{"formula": "MgCdZnS3", "sg": "Imm2", "xc": "PBEsol", "lowest optical phonon at the zone centre (negative if imaginary) [cm⁻¹]": 58.44, "mean electronic relative permittivity": 5.421, "mean lattice thermal conductivity at 300 K [W/(m K)]": 9.833, "mean lattice thermal conductivity at 300 K with a single isotope of each element [W/(m K)]": 10.17, "long-wavelength refractive index (mean over directions)": 2.328}
{"formula": "Zr2C (dizirconium carbide)", "sg": "P-3m1, trigonal", "case": "on the lattice of Ta2C", "xc": "PBEsol", "resistivity at 300 K [μΩ cm]": 21}
{"formula": "hexagonal titanium diboride", "case": "+2.4% biaxial strain in the (10-10) plane, other dimensions held", "xc": "HSE06", "lowest optical phonon at the zone centre (negative if imaginary) [cm⁻¹]": 486.3}
{"formula": "Hg5S3SeTe", "sg": "Imm2, orthorhombic", "xc": "r²SCAN", "density [g/cm³]": 7.608, "mean distance to the nearest neighbour [Å]": 2.618, "lattice constant a [Å]": 4.339, "lattice constant b [Å]": 4.339, "lattice constant c [Å]": 30.27, "mean distance from the Hg site to its 4 nearest neighbours [Å]": 2.648}
{"formula": "TiNiSi4", "sg": "R-3m", "case": "+0.75% uniaxial strain along [11-20]", "xc": "PET-OMat-S (machine-learned potential)", "lowest optical phonon at the zone centre (negative if imaginary) [cm⁻¹]": 154.9}
{"formula": "2H-silver aluminate", "xc": "PBEsol+D3(BJ)", "calculated smallest direct gap [eV]": 2.516}
{"formula": "ZrS2 (zirconium disulfide)", "sg": "R-3m, rhombohedral", "case": "-0.5% biaxial strain in the (0001) plane", "xc": "HSE06+D3(BJ)", "calculated band gap [eV]": 1.4, "lab value": "unstrained ZrS2 (P-3m1): band gap = 1.78 eV (single crystal, optical absorption)"}
{"formula": "CdHgZn2Te4", "sg": "Cm, monoclinic", "case": "+1% uniaxial strain along [100]", "xc": "PBEsol", "energy relative to the unstrained cell [meV/atom]": 0.587, "uniaxial stress, positive in tension [GPa]": 0.609}
{"formula": "Ta2W3Ti4", "sg": "P-3m1", "xc": "MACE-MPA-0 (machine-learned potential)", "volume [Å³ per atom]": 17}
{"formula": "YScCuNi", "sg": "F-43m, cubic", "xc": "LDA", "volume [Å³ per atom]": 17}
{"formula": "TaRh2", "sg": "Cmcm, orthorhombic", "case": "on the lattice of TaPt2", "xc": "vdW-DF-C09", "density of states within about 0.2 eV of the Fermi level [states/eV per atom]": 0.982}
{"formula": "GaN", "sg": "R3m", "case": "+1.6% biaxial strain in the (0001) plane", "xc": "r2SCAN+D4", "energy relative to the unstrained cell [meV/atom]": 8.123, "mean in-plane stress, positive in tension [GPa]": 7.034}
{"formula": "PNO", "sg": "Cc, monoclinic", "xc": "r²SCAN", "volume [Å³ per atom]": 13}
{"formula": "CsK2InCl4", "sg": "P2/m, monoclinic", "case": "on the lattice of RbK2InCl4", "xc": "HSE06", "calculated smallest direct gap [eV]": 4.416}
{"formula": "SrYRu2Ge2", "sg": "P4mm, tetragonal", "xc": "PBEsol", "density of states within about 0.2 eV of the Fermi level [states/eV per atom]": 0.718, "shear modulus (Hill average) [GPa]": 39.08, "Young's modulus (Hill average) [GPa]": 97.23, "elastic constant C11 [GPa]": 165.2, "elastic constant C12 [GPa]": 51.93, "elastic constant C13 [GPa]": 40.98}
{"formula": "SnHgS2", "sg": "P3m1", "xc": "LDA", "remark": "doubtful: it includes the strain energy of another functional's geometry", "energy of formation [eV per atom]": -0.2}
{"formula": "NbMoN", "sg": "P4/nmm, tetragonal", "case": "-2% biaxial strain in the (001) plane", "xc": "HSE06", "lowest optical phonon at the zone centre (negative if imaginary) [cm⁻¹]": 151.4}
{"formula": "BaMg2Au", "sg": "Cmcm, orthorhombic", "xc": "PBEsol", "energy of formation [eV per atom]": -0.5}
{"formula": "HgMoO4 (mercury(II) molybdate)", "sg": "C2/c, monoclinic", "case": "+0.8% uniaxial strain along [100]", "xc": "PET-OMat-S (machine-learned potential)", "energy relative to the unstrained cell [meV/atom]": 0.372, "uniaxial stress, positive in tension [GPa]": 1.022}
{"formula": "CsH2I", "sg": "Pmmn, orthorhombic", "xc": "AM05", "calculated band gap [eV]": 4.5}
{"formula": "InGa2AlAs4", "sg": "Pmm2, orthorhombic", "case": "+0.8% biaxial strain in the (001) plane", "xc": "r2SCAN+D3(BJ)", "volume [Å³ per atom]": 24}
{"formula": "KHBr2", "sg": "R-3m, rhombohedral", "case": "-3.6% uniaxial strain along [1-100]", "xc": "HSE06", "calculated band gap [eV]": 5.6}
{"formula": "K2CaZnSTe2", "sg": "Cm, monoclinic", "xc": "TM", "hole mass (harmonic mean over directions) [m_e]": 0.772}
{"formula": "Hf2S3Se", "sg": "Pm, monoclinic", "case": "-0.75% biaxial strain in the (100) plane", "xc": "r2SCAN+D3(BJ)", "calculated smallest direct gap [eV]": 1.221}
{"formula": "CdHg2ZnS4", "sg": "Cm", "case": "-0.5% uniaxial strain along [100]", "xc": "HSE06", "calculated band gap [eV]": 1.3}
{"formula": "MnPd2Pb", "sg": "Fm-3m, cubic", "xc": "r²SCAN", "net moment [μB per atom]": 1.1}
{"formula": "CrB-type tantalum monoboride", "case": "+3% shear strain between [100] and [010]", "xc": "MACE-MPA-0 (machine-learned potential)", "lowest optical phonon at the zone centre (negative if imaginary) [cm⁻¹]": 162.4}
{"formula": "ZnCd2Se3", "sg": "P3m1, trigonal", "case": "-1% uniaxial strain along [0001]", "xc": "HSE06", "lowest optical phonon at the zone centre (negative if imaginary) [cm⁻¹]": 24.10}
{"formula": "Ru4AlGa3", "sg": "Im-3m, cubic", "xc": "LDA", "volume [Å³ per atom]": 13}
{"formula": "BaAg2Br8", "sg": "I422, tetragonal", "case": "+2% uniaxial strain along [110]", "xc": "r2SCAN50+SOC", "remark": "doubtful: it relaxed to a cell whose proportions differ from the given one's by over 8%", "volume [Å³ per atom]": 34}
{"formula": "NbCoCuAl", "sg": "F-43m, cubic", "xc": "LDA", "energy of formation [eV per atom]": -0.3}
{"formula": "Zr2RuSi2", "sg": "Immm, orthorhombic", "case": "+1% uniaxial strain along [001], other dimensions held", "xc": "PET-OMat-S (machine-learned potential)", "energy relative to the unstrained cell [meV/atom]": 1.532, "uniaxial stress, positive in tension [GPa]": 2.858}